Computed values

Compound	Space group	Functional	Result	expt.
GdIn3	Pm-3m	optB86b-vdW	ΔHf -0.47 eV/atom	-
MgO (magnesium oxide)	-	HSE06+D3	C33 352 GPa; C44 162 GPa; C66 162 GPa	C44 155 GPa
rhombohedral Tl3AsSe3 (thallium arsenic selenide)	R3m	r²SCAN+rVV10	average volume per atom 28.8 Å3/atom	volume 28.50 Å³/atom (diffraction)
cubic HgF2 (mercuric fluoride)	Fm-3m	r²SCAN+rVV10	computed minimum direct energy gap 1.44 eV	-